Formula, Symmetry, Case, Method, Result, lab value
Hf4S5Se2Te, "Cm, #8", -, PBEsol, mean distance from the Hf site to its 6 nearest neighbours 2.603 Å, -
CdMgO4Sn2, "Pm, #6", -, PBEsol, volume 16.0 Å³/atom, -
CHf4N2, "I-4m2, #119", -2.4% biaxial strain parallel to (100), PBEsol, lattice constant c 8.887 Å; density 13.90 g/cm³; mean distance to the nearest neighbour 2.178 Å; shortest distance from N to its first shell of neighbours 2.141 Å; longest distance from N to its first shell of neighbours 2.302 Å; strain normal to the (100) plane 1.941 %, -
S2Sb2SnTe2, -, "nanosheet, both in-plane lattice constants changed by +4%", PBE, calculated band gap 0.23 eV, -
O8Si3Sn, "R3m, #160", P = 2.5 GPa, PET-OMat-S (machine-learned potential), volume 19.4 Å³/atom, -
RbAu3O2, P-3m1, -, GW (G0W0 from PBE), calculated band gap 2.90 eV, -
BaF6Ge, "R-3m, #166", +2.4% biaxial strain parallel to (0001), HSE06, calculated band gap 7.88 eV, -
2H-CuO2Sc, -, -, PBE, volume 13.1 Å³/atom, "volume = 12.79 Å³/atom (300 K, diffraction)"